With HLE17, we obtain for an ultrathin sheet of Ta2WMoO11 in R3m, No. 160 (2 monolayers) (remark: doubtful) a directionally averaged hole effective mass (harmonic mean) of 1.867 m_0.
With HSE06+D3(BJ), we obtain for a neutral W-site vacancy (site 3 of 3) in ordered W0.75Mo0.25S1.25Te0.75 in Cm, No. 8 (supercell of 24 atoms) (remark: doubtful) a calculated max. energy gap near E_F of 0.275 eV.
Calculations on Ti3FeCo2 in P4/mmm, No. 123 with PET-OMat-S (machine-learned potential) yield a V/N of 13 A^3/atom.
With HSE06+D3, we obtain for an ultrathin sheet of ordered W0.25Mo0.75SeTe in Cm, No. 8 (3 monolayers) (remark: doubtful) an electron affinity (EA) of 5.2 eV.
Calculations on Ga substituting for B (site 3 of 3) in Hf2B3 in Cmcm (1 in 30) with r²SCAN+SOC (remark: doubtful: it includes the strain energy of another functional's geometry) yield an energy of substitution of 1.9 eV.
With DFT-r2SCAN, we obtain for a (100)-oriented GdCo2B2C surface in I4/mmm, No. 139 (thickness t = 3.5 Å) (remark: doubtful) an E_vac − E_F of 3.7 eV.
With DFT-HSE06, we obtain for a neutral N-on-P antisite (site 3 of 3) in Ga4Al2N3P3 in R3 (24-atom cell) a calculated energy gap between occupied and unoccupied states of 0.000 eV.
Calculations on an ultrathin sheet of ordered Sn0.5Ge0.5In2Te4 in C2/m, No. 12 (layer number N = 1) with r²SCAN+rVV10 yield a ⟨d_NN⟩ of 2.914 Å, an out-of-plane distance between the outermost atoms of 10.51 Å, a unit-cell edge length a of 4.275 Å and a b of 7.362 Å.
With DFT-HSE06, we obtain for a (10-10)-oriented Mg3Y3PtSi2 surface in P-62m, No. 189 (thickness t = 18.6 Å) an average DOS within approximately ±0.2 eV of the Fermi level of 0.253 states/eV per atom.
Calculations on an As atom occupying a N lattice site (next to 2 Ga and 2 In) in ordered In0.25Ga0.75N in P-4m2, No. 115 (sublattice concentration 1/16) with MGGAC yield a calculated max. energy gap near E_F of 0.348 eV and a calculated energy gap between occupied and unoccupied states of 0.348 eV. As measured, In0.25Ga0.75N (alloy, P63mc) has a band gap of 2.55 eV (film, 105 nm, 295 K, optical transmission).
With DFT-r2SCAN, we obtain for MgRu2Ge2 in I4/mmm, No. 139 an E_form of -0.3 eV/atom.
Calculations on a Cd atom occupying an Ag lattice site in Au3Ag2Bi3 in P6_3/mcm, No. 193 (sublattice concentration 1/8) with DFT-r2SCAN yield a unit-cell edge length a of 8.567 Å, a cell parameter along the c axis of 5.750 Å, an average bond length at the dopant site (8 nearest neighbors) of 2.946 Å and a relative variation of the volume per atom of 0.587 %.
With PET-OMat-S (machine-learned potential), we obtain for a (001)-oriented Fe2Al surface in I4_1/amd, No. 141 (thickness t = 11.2 Å) a surface formation energy of 1.6 J m⁻².
Calculations on a (110)-oriented Ti2ZnGe3 surface in Amm2, No. 38 (thickness t = 7.7 Å) with DFT (LDA) (remark: doubtful: it includes the strain energy of another functional's geometry) yield a surface formation energy of 1.6 J m⁻².
With DFT-r2SCAN, we obtain for a S atom occupying a N lattice site in Al3BNP3 in Cm, No. 8 (dopant: S, 16.7%) a unit-cell edge length a of 11.74 Å, a b of 3.546 Å, a cell parameter along the c axis of 6.228 Å, a mean dopant–nearest-neighbour distance of 2.076 Å and a relative variation of the volume per atom of 2.372 %.
Calculations on a neutral In vacancy (next to 4 P) in In2Al6P5As3 in P3m1 (64-atom cell, from the pure elements) with optB86b-vdW (remark: doubtful: it includes the strain energy of another functional's geometry) yield an E_form of 3.3 eV.
Calculations on a Cl atom occupying a Te lattice site (site 1 of 7) in TiMo3STe7 in Pm, No. 6 (sublattice concentration 1/14) with r²SCAN+rVV10 yield an average DOS within approximately ±0.4 eV of the Fermi level of 0.536 states/eV per atom.
With DFT-r2SCAN, we obtain for a Pd atom occupying an Ag lattice site in Ba3Au3Ag2 in P2_1/m, No. 11 (sublattice concentration 1/8) a unit-cell edge length a of 4.777 Å, a b of 16.94 Å, a cell parameter along the c axis of 6.402 Å, an average bond length at the dopant site (10 nearest neighbors) of 3.286 Å and a relative variation of the volume per atom of -0.400 %.
With DFT-PBEsol, we obtain for a (110)-oriented NaTaN2 surface in I-42d, No. 122 (thickness t = 7.5 Å) a surface formation energy of 1.9 J m⁻².
Calculations on neutral interstitial H in Sb4O5Br2 in P2_1/c, No. 14 (supercell of 44 atoms) with DFT-HSE06 yield a calculated max. energy gap near E_F of 2.922 eV and a calculated energy gap between occupied and unoccupied states of 0.000 eV. As measured, undoped Sb4O5Br2 (P21/c) has a band gap of 3.4 eV (powder, UV-vis absorption edge).
With r²SCAN+SOC, we obtain for Hf3Zn2 in P4/mmm an average DOS within approximately ±0.2 eV of the Fermi level of 0.545 states/eV per atom.
Calculations on a (001)-oriented GdRuO4 surface in P2_1/c, No. 14 (thickness t = 7.2 Å) with DFT-r2SCAN (remark: not the ground state) yield a largest single-site spin moment (m_max) of 6.753 Bohr magnetons.
Calculations on neutral antisite Y on the Pt sublattice in MgYPt2 in Fm-3m, No. 225 (32-atom simulation cell, with respect to the elemental phases) with AM05 (remark: doubtful: it includes the strain energy of another functional's geometry) yield an E_form of 2.0 eV.
Calculations on a Bi atom occupying a Mn lattice site in L10 MnAl (sublattice concentration 1/16) with DFT-PBEsol yield an energy of substitution of 3.4 eV.
Calculations on a Hf atom occupying a La lattice site (site 4 of 4) in La4Au3Ag in Pm, No. 6 (sublattice concentration 1/16) with r²SCAN+SOC (remark: doubtful: it includes the strain energy of another functional's geometry) yield an energy of substitution of 1.4 eV.
Calculations on neutral antisite Te on the Ca sublattice in CaAg2TeSe4 in Imma, No. 74 (supercell of 32 atoms) with HSE03 yield an average DOS within approximately ±0.4 eV of the Fermi level of 0.212 states/eV per atom.
Calculations on HfNi6Ge6 in P6/mmm, No. 191 with vdW-DF-cx yield a calculated electronic band gap of 0.0 eV.
Calculations on a (100)-oriented ErCrO3 surface in Pnma, No. 62 (thickness t = 5.5 Å) with DFT-PBEsol yield an average DOS within approximately ±0.2 eV of the Fermi level of 1.577 states/eV per atom and a largest single-site spin moment (m_max) of 2.703 Bohr magnetons.
Calculations on a (11-20)-oriented ordered Si0.5Sn0.5 surface in P6_3mc, No. 186 (8.4 Å film with H-terminated surfaces) with DFT-PBEsol yield an ionisation energy of 4.8 eV.
Calculations on As substituting for Au in Pd3AuTe8 in C2/m (1 in 4) with r²SCAN+SOC yield an average DOS within approximately ±0.4 eV of the Fermi level of 0.477 states/eV per atom.
Calculations on an In atom occupying a Ge lattice site (5-fold site) in Ba2MgAu4Ge3 in C222, No. 21 (sublattice concentration 1/9) with DFT-PBEsol yield an energy of substitution of 0.0 eV.
With DFT-PBEsol, we obtain for Ru7SSi8 in P1, No. 1 (far configuration) a pair binding energy (negative = bound) of -0.443 eV.